Q: What does PBE0 give for naquite (FeSi) (+1% biaxial strain in the (111) plane)?
A: The theoretical smallest valence-to-conduction band gap at the same k-point is 2.285 eV.
In the lab, unstrained FeSi (cubic FeSi (B20), P213) shows a smallest direct gap of 0.07 eV (single crystal, 7 K, spectroscopic ellipsometry).

Q: What does DFT (r2SCAN) give for SnGeC2 [Cm]?
A: The theoretical smallest valence-to-conduction band gap at the same k-point is 2.171 eV.

Q: What does DFT (PBE) give for In2Ga2SeTe3 [Fmm2] (+3% biaxial strain in the (100) plane, other dimensions held)?
A: The theoretical smallest valence-to-conduction band gap at the same k-point is 0.611 eV.

Task: estimate the HSE06@PBE result for AlN [P6$_3$/mmc].
Answer: theoretical smallest valence-to-conduction band gap at the same k-point 3.839 eV
Measurements on AlN (F-43m) find a smallest direct gap of 5.93 eV (film, spectroscopic ellipsometry).

Q: What does HSE06@PBE give for 4H-SiC [P63mc] (+2% biaxial strain in the (0001) plane, other dimensions held)?
A: The theoretical smallest valence-to-conduction band gap at the same k-point is 4.357 eV.
Experiment gives unstrained SiC (3C, F-43m) a smallest direct gap of 6.0 eV (298 K).

Task: estimate the DFT (PBE) result for TaNbO$_5$ [Pmc2$_1$] (-2.25% biaxial strain in the (001) plane).
Answer: theoretical smallest valence-to-conduction band gap at the same k-point 2.868 eV

Task: estimate the revPBE result for YNbO4 [P-4m2].
Answer: theoretical smallest valence-to-conduction band gap at the same k-point 1.922 eV
When YNbO4 (C2/c) is measured, the band gap is 4.1 eV (powder, absorption edge and luminescence excitation).

Task: estimate the DFT (PBEsol) result for LaYO$_3$ [C2/m] (-3% biaxial strain in the (001) plane, other dimensions held).
Answer: theoretical smallest valence-to-conduction band gap at the same k-point 4.092 eV

Task: estimate the hybrid DFT (HSE06) result for a sheet of CdZnI4.
Answer: theoretical smallest valence-to-conduction band gap at the same k-point 3.274 eV

Q: What does rVV10 give for Ba3ZrTi2O9 [Cmm2]?
A: The theoretical smallest valence-to-conduction band gap at the same k-point is 2.375 eV.

Task: estimate the DFT (PBEsol) result for PbCaHf$_2$O$_6$ [P4/mmm] (at 6 GPa).
Answer: theoretical smallest valence-to-conduction band gap at the same k-point 3.458 eV

Task: estimate the hybrid DFT (HSE06) result for HgZnS2 [P-3m1].
Answer: theoretical smallest valence-to-conduction band gap at the same k-point 1.517 eV

Task: estimate the HSEsol result for Sr$_2$AlTaO$_6$ [C2/m] (+1.5% uniaxial strain along [010]).
Answer: theoretical smallest valence-to-conduction band gap at the same k-point 5.035 eV

Q: What does PBE0@PBE give for CdPbSSe [R3m] (+1.5% biaxial strain in the (11-20) plane)?
A: The theoretical smallest valence-to-conduction band gap at the same k-point is 1.967 eV.

Q: What does HSE06@PBE give for LaTaO4 [P2/c]?
A: The theoretical smallest valence-to-conduction band gap at the same k-point is 6.188 eV.

Task: estimate the revPBE result for ordered ZnSe$_{0.5}$Te$_{0.5}$ [P3m1] (+1.5% biaxial strain in the (11-20) plane).
Answer: theoretical smallest valence-to-conduction band gap at the same k-point 0.405 eV
Experimentally, unstrained ZnSe0.5Te0.5 (alloy, F-43m) has a band gap of 2.3 eV.

Task: estimate the HSE06@PBE result for HAlSe$_2$ [Pnma].
Answer: theoretical smallest valence-to-conduction band gap at the same k-point 3.033 eV

Task: estimate the PBE0@PBE result for α-CdSO₄ [Pmn2₁] (-3% uniaxial strain parallel to [001]).
Answer: theoretical smallest valence-to-conduction band gap at the same k-point 5.931 eV

Task: estimate the PW91 result for Ruddlesden-Popper Sr$_2$TiO$_4$ (-2% biaxial strain in the (110) plane).
Answer: theoretical smallest valence-to-conduction band gap at the same k-point 2.152 eV

Q: What does PBE+U give for BaCaTi2O6 [P4/mmm]?
A: The theoretical smallest valence-to-conduction band gap at the same k-point is 2.610 eV.

Task: estimate the revPBE+SOC result for β-Sn$_3$N$_4$ [P6$_3$/m].
Answer: theoretical smallest valence-to-conduction band gap at the same k-point 0.202 eV
When Sn3N4 (γ, spinel, Fd-3m) is measured, the band gap is 1.55 eV.

Task: estimate the DFT (PBE) result for Mg$_2$SnO$_4$ [Pbam].
Answer: theoretical smallest valence-to-conduction band gap at the same k-point 2.723 eV

Task: estimate the DFT (PBE) result for LaYAl$_2$O$_6$ [Imm2] (+1.5% biaxial strain in the (001) plane).
Answer: theoretical smallest valence-to-conduction band gap at the same k-point 4.279 eV

Task: estimate the HSE03 result for BiSbTe3 [P21/m] (+0.5% biaxial strain in the (001) plane).
Answer: theoretical smallest valence-to-conduction band gap at the same k-point 0.334 eV

Task: estimate the DFT (PBE) result for AgAsO$_3$ [C2/c] (+3.6% shear strain between [100] and [010]).
Answer: theoretical smallest valence-to-conduction band gap at the same k-point 0.967 eV

Task: estimate the HSE06@PBE result for GaAl$_2$BP$_4$ [Cm].
Answer: theoretical smallest valence-to-conduction band gap at the same k-point 1.477 eV

Q: What does PW91 give for A-type Lu$_2$O$_3$ [P$\bar{3}$m1] (+1.5% biaxial strain in the (0001) plane)?
A: The theoretical smallest valence-to-conduction band gap at the same k-point is 3.895 eV.
Experimentally, unstrained Lu2O3 (Ia-3) has a band gap of 5.5 eV.

Task: estimate the r²SCAN+rVV10 result for ordered GeS$_{0.5}$Se$_{0.5}$ [Pmn2$_1$].
Answer: theoretical smallest valence-to-conduction band gap at the same k-point 1.257 eV
Measurements on GeS0.5Se0.5 (alloy, Pnma) find a smallest direct gap of 1.38 eV (polarised absorption and photoreflectance).

Q: What does HSE06@PBE give for Cs$_2$Pb$_2$Cl$_3$Br$_3$ [P4mm]?
A: The theoretical smallest valence-to-conduction band gap at the same k-point is 2.325 eV.
Experiment gives CsPbBr1.5Cl1.5 (alloy, Pnma) a band gap of 2.6 eV (diffuse reflectance).

Q: What does GLLB-SC give for WMoO6 [Pm] (+2.4% uniaxial strain along [010])?
A: The theoretical smallest valence-to-conduction band gap at the same k-point is 3.450 eV.

Task: estimate the RPBE+D3 result for ordered Cd$_{0.75}$Hg$_{0.25}$S [P$\bar{4}$3m].
Answer: theoretical smallest valence-to-conduction band gap at the same k-point 0.813 eV

Task: estimate the DFT (PBEsol) result for TiSiO$_4$ [F$\bar{4}$3m].
Answer: theoretical smallest valence-to-conduction band gap at the same k-point 4.360 eV